Simulation summary

Crystal, Symmetry, System, Method, Volume [Å³/atom], measured
HgZnSSe, P3m1, -, GGA-PBEsol, 23.9, -
CeAuSn, P63mc, +2% uniaxial strain along [0001], GGA-PBEsol, 24.2, unstrained CeAuSn (P63mc): volume = 24.89 Å³/atom (diffraction)